r2SCAN meta-GGA gives LiPtAl2 in Fm-3m, No. 225 a mean atomic volume of 13.9 Å³ per atom. In experiments on it, the volume is 13.44 Å³/atom (diffraction).
GGA-PBEsol gives ε-TiH2 in I4/mmm, No. 139 (under +1.12% shear between [001] and [110]) a near-Fermi-level density of states (DOS, window half-width ≈ 0.2 eV) of 0.377 states/eV per atom, an average Fermi velocity of 2.493 10⁵ m/s, a Drude plasma energy ħω_p averaged over directions of 3.119 eV, an orientationally averaged ρλ figure of merit of 15.62 10⁻¹⁶ Ω m², an E_strained − E_unstrained of 0.037 meV atom⁻¹ and a stress in shear of 0.196 GPa.
rev-vdW-DF2 predicts that BSb in Fmm2, No. 42 has a theoretical bandgap of 0.00 eV.
PET-OMat-S (machine-learned potential) predicts that AlPSe4 in I-4, No. 82 (remark: without LO-TO splitting) has a highest Γ-point phonon frequency of 410 cm^-1.